Simulation summary

Calculations on LuAsO4 [I41/amd] with r2SCAN meta-GGA yield a volume of 12.6 Å3/atom. Measurements on it find a volume of 12.53 Å³/atom (diffraction).
Calculations on β-HfNBr with r2SCAN+rVV10 yield a decomposition energy (negative if stable) of -157 meV per atom.
Calculations on TiSi₂O₆ [P1̄] with r2SCAN+rVV10 yield a bulk modulus of 61 GPa.
With HSE06 hybrid DFT, we obtain for cobalt chloride (CoCl₂) [I4₁/amd] a calculated E_gap of 3.60 eV. Measurements on CoCl2 (R-3m) find an optical gap of 3.35 eV (single crystal, charge-transfer absorption edge).
Calculations on Cu2SiSe3 [Cmc21] with HSE06 hybrid DFT yield a calculated minimum vertical gap between the valence and conduction bands of 1.83 eV, a density of 5.14 g cm⁻³ and a decomposition energy (negative if stable) of -22 meV per atom. Experimentally, Cu2SiSe3 (β, monoclinic, Cc) has a density of 5.15 g/cm³.
Calculations on Cs₂Al₂S₃Br₂ [R32] with GGA-PBE yield a volume of 39.7 Å3/atom.
Calculations on AgZnF5 [C2/c] with r2SCAN meta-GGA yield a density of 4.66 g cm⁻³, a decomposition energy (negative if stable) of 6 meV per atom and an atomisation energy per atom of 3.03 eV/atom.
With PBEsol+DMFT at 600 K, paramagnetic, we obtain for Sr₂CuO₂Cl₂ [I4/mmm] (double counting: following, kelvin: 600) a largest long-lived local moment of the paramagnet along a single axis from dynamical mean-field theory of 0.8 Bohr magnetons and a largest instantaneous local magnetic moment along one axis from DMFT of 0.92 Bohr magnetons.
Calculations on magnesium beryllium scandium oxide (MgBeSc₂O₅) [P2/m] with GGA-PBE yield a magnetization M of 0.00 μB/atom.
Calculations on cesium potassium silver fluoride (CsKAgF₆) [Cm] with r2SCAN meta-GGA yield a volume of 17.4 Å3/atom.
With r2SCAN meta-GGA, we obtain for Ca6NiP4 [P63mc] a density of 2.81 g cm⁻³, a decomposition energy (negative if stable) of 78 meV per atom and an atomisation energy per atom of 3.93 eV/atom.
With r2SCAN meta-GGA, we obtain for intermetallic Zr₂Fe₃Ni [R3̄m] a largest atom-resolved magnetic moment of 2.47 Bohr magnetons, a magnetization of 0.00 T, a spin polarization ratio at the Fermi energy (absolute value) of 0.0 % and a min(E_non-FM) − E_FM of -57 meV per magnetic atom.